First-principles data

[r2SCAN+SOC] Nb7Cu [P4/mmm]: average volume per atom = 17.3 Å³ per atom
[PBEsol] K2CaCdSb2 [P-4m2]: average volume per atom = 33.6 Å³ per atom
[HSE06] V5Ru [Cmmm]: average volume per atom = 12.9 Å³ per atom
[mBEEF] ScZrTe [P4/nmm]: average volume per atom = 22.5 Å³ per atom
[PET-OMat-S (machine-learned potential)] rock-salt CdS, (001) biaxial strain, ε = +1%: average volume per atom = 21.1 Å³ per atom; vs experimental value: unstrained CdS (F-43m): volume 24.81 Å³/atom (diffraction)
[WC] Ca2Cl3F [Pmn21]: average volume per atom = 20.2 Å³ per atom
[BLYP] CaRhSi [P4/nmm]: average volume per atom = 20.7 Å³ per atom
[rev-vdW-DF2] NiAlGe [F-43m], +2.4% uniaxial deformation along [110]: average volume per atom = 15.3 Å³ per atom
[LDA] GaGeSb [P-3m1]: average volume per atom = 26.0 Å³ per atom
[PET-MAD-S 1.6 (machine-learned potential)] wurtzite SiGe [P63mc]: average volume per atom = 21.4 Å³ per atom
[PBEsol] LiAgAl2Te4 [I-42m]: average volume per atom = 29.4 Å³ per atom
[r2SCAN] WPd3 [I4/mmm], at 2.5 GPa: average volume per atom = 14.6 Å³ per atom
[HSE06] Pt3Se2S6 [P1]: average volume per atom = 18.4 Å³ per atom
[r2SCAN+rVV10] K2YO6I [Fm-3m], (001) biaxial strain, ε = +3%: average volume per atom = 14.4 Å³ per atom
[HSE12s] SrAl2S2Se2 [Cccm]: average volume per atom = 25.4 Å³ per atom
[HSE06+D3] CdI2-type HfSe2, +1.6% uniaxial deformation along [1-100]: average volume per atom = 25.8 Å³ per atom